hexagonal Pd$_{3}$Mn in P6$_{3}$/mmc, No. 194 by r2SCAN -> cell length a 5.541 Å, c-axis length 4.492 Å, density 10.40 g/cc, average distance from each atom to its closest neighbor 2.753 Å
tetragonal In$_{3}$Ru in P4$_{2}$/mnm, No. 136 by HSE06 -> cell length a 7.007 Å, c-axis length 7.267 Å, density 8.293 g/cc, average distance from each atom to its closest neighbor 2.664 Å, shortest In–neighbor distance in the first coordination shell 2.649 Å, first-shell In bond distance (max.) 2.775 Å; vs experiment: a = 7.003, c = 7.247 Å (diffraction)